Calculated properties

PbZnSeTe [R3m]
functional: PBEsol
volume per atom: 25.4 Å³/atom

CrFePd2P2 [P-62m]
functional: PBE
volume per atom: 13.8 Å³/atom

LiCo4PBi2 [P4/mmm]
functional: PET-OMat-S (machine-learned potential)
remark: without LO-TO splitting
maximum zone-center phonon frequency (no LO-TO splitting): 413 cm^-1

B20 RuGe [P213]
functional: PBEsol
ΔHf: -0.31 eV per atom

PtPd2NiSi4 [P4mm]
functional: PBEsol
remark: doubtful: the k-mesh, or the interpolation on it, may be too coarse
DOS near EF (about ±0.2 eV): 0.265 states/eV per atom

L12 Pd3Ni
functional: PBEsol
remark: doubtful
net spin moment: 0.34 μB/atom

L12 TiCo3 [Pm-3m]
functional: PET-OMat-S (machine-learned potential)
bulk elastic modulus: 177 GPa

rhombohedral perovskite lanthanum aluminum oxide
functional: PBE0
theoretical electronic band gap: 6.07 eV
experimental value: band gap 5.6 eV (single crystal, optical measurement)

CrWGe2Si2 [Amm2], +3% biaxial strain in the (001) plane
functional: SevenNet-0 (machine-learned potential)
energy relative to the unstrained structure: 18.89 meV/atom
average in-plane stress (σxx + σyy)/2 (tensile > 0): 7.031 GPa

PtNi2Fe3 [P3m1], on the lattice of CoNi2Fe3
functional: PBEsol
remark: doubtful: the cells may differ in a second way, such as a distortion that only some of them made, so their differences needn't come from the stated change
DOS near EF (about ±0.2 eV): 1.144 states/eV per atom
spin polarization ratio near the Fermi energy: -13.43 %
maximum atom-resolved spin moment: 2.602 Bohr magnetons

SnNi2Sc2Te [R3m], at 3 GPa
functional: GW (G0W0 from PBE)
theoretical direct band gap: 1.154 eV

hexagonal caesium magnesium chloride, -4.5% biaxial strain in the (0001) plane, other dimensions held
functional: PBE
energy relative to the unstrained structure: 16.88 meV/atom
average in-plane stress (σxx + σyy)/2 (tensile > 0): -2.005 GPa

SnHfO4 [R-3m]
functional: optB86b-vdW
theoretical electronic band gap: 2.39 eV

Cd4SrBaAs4 [P-3m1]
functional: r2SCAN
volume per atom: 26.8 Å³/atom

SnHf3O8 [P3m1], +1.6% biaxial strain in the (0001) plane, other dimensions held
functional: LDA
⟨dNN⟩: 1.936 Å
shortest bond length from Hf to its first coordination sphere: 1.926 Å
longest center-to-vertex distance in the Hf coordination polyhedron: 1.945 Å

titanium(IV) oxide-B, +2.4% biaxial strain in the (001) plane, other dimensions held
functional: PET-OMat-S (machine-learned potential)
energy relative to the unstrained structure: 17.81 meV/atom
average in-plane stress (σxx + σyy)/2 (tensile > 0): 9.066 GPa

MnW [Cmmm]
functional: PET-OMat-S (machine-learned potential)
ΔHf: 0.11 eV per atom

SnAuCu6 [P4/mmm]
functional: SevenNet-l3i5 (machine-learned potential)
volume per atom: 13.9 Å³/atom

Mo2TiSe6 [P-3m1]
functional: optB88-vdW
ΔHf: -0.67 eV per atom

GaAl2N3 [P3m1]
functional: HSEsol
theoretical direct band gap: 4.400 eV
experimental value: GaAl2N3 (alloy, P63mc): band gap 4.87 eV (film, optical transmittance and reflectance)

InC6 [P6/mmm]
functional: r2SCAN
DOS near EF (about ±0.2 eV): 0.203 states/eV per atom

Al4P2AsSb [Pmm2], +1% uniaxial strain along [010]
functional: r2SCAN
theoretical electronic band gap: 0.84 eV

NiVSi [F-43m], +3.38% shear strain between [001] and [110]
functional: r2SCAN
net spin moment: 0.33 μB/atom

PtNbS4 [P2/m]
functional: PBE+D3(BJ)
volume per atom: 18.9 Å³/atom

wurtzite AlSb [P63mc], +1.6% biaxial strain in the (0001) plane
functional: HSE06@PBE
theoretical electronic band gap: 1.31 eV
experimental value: unstrained AlSb (F-43m): band gap 1.62 eV (300 K)

cobalt monoaluminide (CoAl) [R-3m], spins alternating (0001) planes
functional: PBEsol
volume per atom: 11.9 Å³/atom

InTl2I3 [Cmmm]
functional: WC
ΔHf: -0.79 eV per atom

Sn2GeMgO4, sheet, +1.6% uniaxial strain along a shortest lattice vector, other dimensions held
functional: r²SCAN+rVV10
theoretical direct band gap: 2.750 eV

CrFeNi2P2 [P-62m], +3% biaxial strain in the (0001) plane
functional: PBE
DOS near EF (about ±0.4 eV): 0.745 states/eV per atom
spin polarization ratio near the Fermi energy: -23.72 %
maximum atom-resolved spin moment: 2.466 Bohr magnetons
average in-plane stress (σxx + σyy)/2 (tensile > 0): 6.060 GPa

WTi [Cmmm], -3% biaxial strain in the (001) plane, other dimensions held
functional: WC
DOS near EF (about ±0.2 eV): 1.323 states/eV per atom
⟨vF⟩: 4.313 10⁵ m/s

stannite Cu2CdSnSe4 [I-42m], -2.4% biaxial strain in the (001) plane, other dimensions held
functional: HSE06
theoretical electronic band gap: 0.71 eV
experimental value: unstrained Cu2CdSnSe4 (tetragonal, I-42m): band gap 0.89 eV

ScGaO3 [Cm]
functional: LDA
me*: 0.41 mₑ